Computed values

| formula | symmetry | case | functional | result | observed |
|---|---|---|---|---|---|
| ilmenite-type MgSiO3 | - | - | PBE | C33 334.3 GPa; C44 91.50 GPa; Hill-averaged Poisson ratio 0.242; longitudinal wave velocity of the polycrystalline aggregate 9.674 km s⁻¹; transverse acoustic velocity vT in polycrystalline form 5.640 km s⁻¹; ΘD (elastic) 893.4 K | C33 382 GPa (ilmenite, single crystal), C44 106 GPa (ilmenite, single crystal), Poisson's ratio 0.24 (akimotoite), longitudinal speed of sound 10.01 km/s (Brillouin scattering), transverse speed of sound 5.9 km/s (ilmenite, 298 K, VRH aggregate from single-crystal moduli), Debye temperature 943 K (ilmenite, from elastic constants, from room-temperature mean sound velocity) |
| Gd2O2Se | P-3m1 | +1.5% [0001] uniaxial strain | PBE+U | theoretical energy gap 1.86 eV | unstrained Gd2O2Se (P-3m1): band gap 3.6 eV (powder) |
| Zn2SnSe2Te | P3m1 | at 1.5 GPa | WC | theoretical energy gap 0.15 eV | - |
| ScGe2TaO6 | Fm-3m | at 8 GPa | PW91 | atomic volume 12.5 Å3/atom | - |
| TiSiN2O | Cc | - | PBE | mh* (harmonic average over directions) 1.966 m_0 | - |
| ZrAlN | P31m | - | PBE | heat of formation -0.67 eV/atom | - |
| TlAu3O2 | P-3m1 | - | HSE06@PBE | theoretical direct band gap 1.889 eV | - |
| HfSn3O8 | P-42m | - | GW (G0W0 from PBE) | theoretical direct band gap 3.003 eV | - |
| LiCaP | P-62m | ε_biax = +1% in the (0001) plane | rSCAN | mh* (harmonic average over directions) 0.353 m_0 | - |
| In2GaAl3Sb6 | Cm | - | PET-MAD-S 1.6 (machine-learned potential) | Hill-averaged shear modulus GH 25.52 GPa; Hill-averaged Young's modulus 65.03 GPa | - |
| AlBPSb | R3m | in the unit cell of GaBPSb | PBE | lowest Γ-point phonon frequency excluding acoustic modes (imaginary reported as negative) 97.50 1/cm | - |
| SiO2 | C2221 | +3% [001] uniaxial strain | PBEsol | total energy per atom referenced to zero strain 1.347 meV atom⁻¹; axial stress under uniaxial loading (tensile positive) 1.103 GPa | - |